Compound, Symmetry, Case, observed, Method, Remark, Result
orthorhombic tridymite (silicon dioxide), "C222₁, #20", "uniaxially strained by +1.6% along [100], zero transverse strain", -, SevenNet-l3i5+D3(BJ) (machine-learned potential), -, wavenumber of the lowest-lying optical phonon at the Brillouin zone centre (negative if imaginary) 49.47 cm^-1
CrMoN2, P-3m1, P-3m1 order with 62% unlike pairs, -, SevenNet-l3i5 (machine-learned potential), "doubtful: the cells may differ in a second way, such as a distortion that only some of them made, so their differences needn't come from the stated change", arithmetic mean of the Voigt and Reuss shear moduli 154.0 GPa; Young's modulus (Voigt–Reuss–Hill average) 395.9 GPa; highest zone-center phonon frequency of the computed cell 672.0 cm^-1; energy per atom referenced to the Cc atomic arrangement 4.675 meV/atom; polycrystalline Poisson's ratio ν (Hill average) 0.285; polycrystalline longitudinal sound velocity 8.062 km/s
Ni₄Si₃Ge, "Pm, #6", -, -, MACE-MPA-0 (machine-learned potential), -, enthalpy of formation -0.46 eV per atom
diaspore (HAlO₂), "Pnma, #62", -, -, HSE06@PBE, -, theoretical VBM–CBM gap 7.85 eV
tetragonal BiOCl, P4/nmm, at 6 GPa, "BiOCl (tetragonal, P4/nmm) at ambient pressure: band gap 3.44 eV (powder, UV-vis diffuse reflectance)", PBE+D3(BJ), -, theoretical VBM–CBM gap 2.74 eV
Pt₃Fe, "Cmmm, #65", "biaxial ε∥ = +4.5%, (001) plane", "unstrained Pt3Fe (isoferroplatinum, Pm-3m): density 18.41 g/cm³ (calculated from X-ray cell)", PBEsol, -, a-axis lattice constant 5.677 Å; unit-cell parameter b 8.053 Å; unit-cell edge length c 2.665 Å; mass per unit volume 17.48 g/cm³; average nearest-neighbor distance 2.665 Å; minimum first-shell coordination distance d_min of Fe 2.665 Å
BaBi₂HfO₆, "R32, #155", -, -, PBE, -, hole effective mass (harmonic mean over directions) 0.551 m_e
Ga₂PSb, "R3m, #160", constrained to the In₂PSb lattice, -, PBEsol, -, average nearest-neighbor distance 2.588 Å; mean distance d_avg of the 4 nearest atoms from the Ga site 2.688 Å
Al₄PAs₂Sb, "Cm, #8", -, -, PBE, -, hole effective mass (harmonic mean over directions) 0.247 m_e
t-tellurium, -, -, -, SevenNet-l3i5 (machine-learned potential), -, wavenumber of the lowest-lying optical phonon at the Brillouin zone centre (negative if imaginary) 59.01 cm^-1
Li₈ZrO₆, "R3̄, #148", -, -, PET-OMat-S+D3(BJ) (machine-learned potential), without LO-TO splitting, maximum zone-center phonon frequency (no LO-TO splitting) 696 cm^-1
Ag₃In₄Sb, "Pm, #6", -, -, PBE, -, average volume per atom 24.1 Å³ per atom